DFT results

We ran r2SCAN meta-GGA on Ta₂Fe₃Ni (P6₃/mmc) and found that its volume is 13.1 Å^3/atom.
We ran r2SCAN+rVV10 on TiNi₃P (P4/nmm) and found that its volume is 11.6 Å^3/atom.
We ran r2SCAN meta-GGA on VPt₂ (Cmcm) and found that its volume is 14.5 Å^3/atom. When VPt2 (Immm) is measured, the volume is 14.39 Å³/atom (diffraction).
We ran r2SCAN meta-GGA on Ti2Pd2Pb (P4/mbm) and found that its volume is 17.6 Å^3/atom.
When Na2S2O6 (Pnnm) is calculated with DFT (PBE), the volume is 14.8 Å^3/atom.
When LiBiCu₂F₈ (I422) is calculated with r2SCAN meta-GGA, the volume is 12.2 Å^3/atom.
We ran r2SCAN+U+rVV10 on TlMnCl₄ (R3̄) and found that its volume is 26.2 Å^3/atom.
We ran r2SCAN+U+rVV10 on MoHCl₂ (Cmcm) and found that its volume is 20.9 Å^3/atom.
When ZnNi₂F₆ (P3̄1m) is calculated with r2SCAN+rVV10, the volume is 10.8 Å^3/atom.
We ran r2SCAN meta-GGA on CsRb₄F₅ (C2/m) and found that its volume is 25.6 Å^3/atom.
We ran r2SCAN+U on CaNi₂Cl₆ (Fddd) and found that its volume is 22.4 Å^3/atom.
When MnBr₂ (Pnnm) is calculated with r2SCAN+U, the volume is 27.1 Å^3/atom.
When Li₇AlSi₂ (P2₁/m) is calculated with DFT (PBE), the volume is 14.8 Å^3/atom.
We ran r2SCAN+rVV10 on YSc₆NI₁₂ (R3̄) and found that its volume is 31.5 Å^3/atom.
When MnPd₂F₆ (R3) is calculated with HSE06 hybrid DFT, the volume is 15.1 Å^3/atom.
When Ba₈Co₈O₂₃ (Cm) is calculated with r2SCAN+U, the volume is 13.4 Å^3/atom.